Calculated properties

We ran r2SCAN on the lanthanum nickel phosphide LaNi₂P₂ (I4/mmm, No. 139) (+1% (001) biaxial strain) and found that its phonon-limited in-plane resistivity ρ_ab at 300 K is 40.61 uOhm cm, its c-axis resistivity due to electron-phonon scattering at 300 K is 24.21 uOhm cm, its EPC constant λ is 0.518 and its average distance an electron travels between collisions at 300 K is 5.911 nm. As measured, unstrained LaNi2P2 (I4/mmm) has a resistivity of 152 μΩ cm (polycrystal, 300 K, four-probe ac).
We ran PBEsol on the Ru-Ir compound Ru₃Ir (P6₃/mmc, No. 194) and found that its phonon-limited in-plane resistivity ρ_ab at 300 K is 7.475 uOhm cm, its c-axis resistivity due to electron-phonon scattering at 300 K is 5.893 uOhm cm, its EPC constant λ is 0.401 and its average distance an electron travels between collisions at 300 K is 8.266 nm.
We ran r2SCAN on BaCd5 (P6/mmm) (on the lattice of BaAg5) and found that its phonon-limited in-plane resistivity ρ_ab at 300 K is 18.82 uOhm cm, its c-axis resistivity due to electron-phonon scattering at 300 K is 11.70 uOhm cm, its EPC constant λ is 0.385 and its average distance an electron travels between collisions at 300 K is 10.53 nm.
We ran r2SCAN on the Ru-Rh compound Ru₂Rh (P6₃/mmc, No. 194) and found that its phonon-limited in-plane resistivity ρ_ab at 300 K is 8.654 uOhm cm, its c-axis resistivity due to electron-phonon scattering at 300 K is 9.418 uOhm cm, its EPC constant λ is 0.463 and its average distance an electron travels between collisions at 300 K is 6.448 nm.
When the Mo-Rh-Zn compound MoRh₂Zn (I4/mmm, No. 139) is calculated with r2SCAN, the phonon-limited in-plane resistivity ρ_ab at 300 K is 23.30 uOhm cm, the c-axis resistivity due to electron-phonon scattering at 300 K is 22.95 uOhm cm, the EPC constant λ is 0.331 and the average distance an electron travels between collisions at 300 K is 6.951 nm.
We ran r2SCAN on the Ba-Ag-Sn compound BaAg₂Sn (R3̄m, No. 166) and found that its phonon-limited in-plane resistivity ρ_ab at 300 K is 24.28 uOhm cm, its c-axis resistivity due to electron-phonon scattering at 300 K is 116.0 uOhm cm, its EPC constant λ is 0.473 and its average distance an electron travels between collisions at 300 K is 7.328 nm.
We ran r2SCAN on the La-Cu-Al compound LaCu₂Al₃ (P6/mmm, No. 191) and found that its phonon-limited in-plane resistivity ρ_ab at 300 K is 16.26 uOhm cm, its c-axis resistivity due to electron-phonon scattering at 300 K is 16.28 uOhm cm, its EPC constant λ is 0.278 and its average distance an electron travels between collisions at 300 K is 11.64 nm.
We ran r2SCAN on ScZrZn2 (P4/mmm) and found that its phonon-limited in-plane resistivity ρ_ab at 300 K is 36.93 uOhm cm, its c-axis resistivity due to electron-phonon scattering at 300 K is 61.44 uOhm cm, its EPC constant λ is 0.391 and its average distance an electron travels between collisions at 300 K is 3.793 nm.
We ran r2SCAN on the calcium silver germanide CaAg₃Ge (P4mm, No. 99) and found that its phonon-limited in-plane resistivity ρ_ab at 300 K is 28.04 uOhm cm, its c-axis resistivity due to electron-phonon scattering at 300 K is 25.13 uOhm cm, its EPC constant λ is 0.596 and its average distance an electron travels between collisions at 300 K is 5.715 nm.
We ran r2SCAN on the La-Ir-Al compound LaIr₂Al₂ (I4/mmm, No. 139) and found that its phonon-limited in-plane resistivity ρ_ab at 300 K is 31.64 uOhm cm, its c-axis resistivity due to electron-phonon scattering at 300 K is 12.31 uOhm cm, its EPC constant λ is 0.318 and its average distance an electron travels between collisions at 300 K is 7.636 nm.
When the Sc-Pd-Ni compound Sc₃PdNi₂ (P4/mmm, No. 123) is calculated with PBEsol, the phonon-limited in-plane resistivity ρ_ab at 300 K is 10.33 uOhm cm, the c-axis resistivity due to electron-phonon scattering at 300 K is 10.90 uOhm cm, the EPC constant λ is 0.290 and the average distance an electron travels between collisions at 300 K is 8.072 nm.
When Ti2Ni2Cu2InAl (P-4m2) (on the lattice of Ti2Pt2Cu2InAl) is calculated with r2SCAN, the phonon-limited in-plane resistivity ρ_ab at 300 K is 49.62 uOhm cm, the c-axis resistivity due to electron-phonon scattering at 300 K is 63.52 uOhm cm, the EPC constant λ is 0.375 and the average distance an electron travels between collisions at 300 K is 3.784 nm.
When iridium monoboride (P6₃/mmc, No. 194) is calculated with r2SCAN, the phonon-limited in-plane resistivity ρ_ab at 300 K is 8.368 uOhm cm, the c-axis resistivity due to electron-phonon scattering at 300 K is 6.425 uOhm cm, the EPC constant λ is 0.180 and the average distance an electron travels between collisions at 300 K is 32.55 nm.
We ran PBEsol on ZrTiNSe (R3m) (on the lattice of ZrTiCSe) and found that its phonon-limited in-plane resistivity ρ_ab at 300 K is 32.31 uOhm cm, its c-axis resistivity due to electron-phonon scattering at 300 K is 38.90 uOhm cm, its EPC constant λ is 0.604 and its average distance an electron travels between collisions at 300 K is 3.738 nm.
When the hafnium zirconium tantalum nitride HfZr₂TaN₄ (P3m1, No. 156) is calculated with r2SCAN, the phonon-limited in-plane resistivity ρ_ab at 300 K is 87.26 uOhm cm, the c-axis resistivity due to electron-phonon scattering at 300 K is 15.96 uOhm cm, the EPC constant λ is 0.573 and the average distance an electron travels between collisions at 300 K is 4.751 nm.
We ran r2SCAN on the calcium nickel copper silicide CaNiCuSi₂ (I4̄m2, No. 119) and found that its phonon-limited in-plane resistivity ρ_ab at 300 K is 14.27 uOhm cm, its c-axis resistivity due to electron-phonon scattering at 300 K is 10.85 uOhm cm, its EPC constant λ is 0.350 and its average distance an electron travels between collisions at 300 K is 8.568 nm.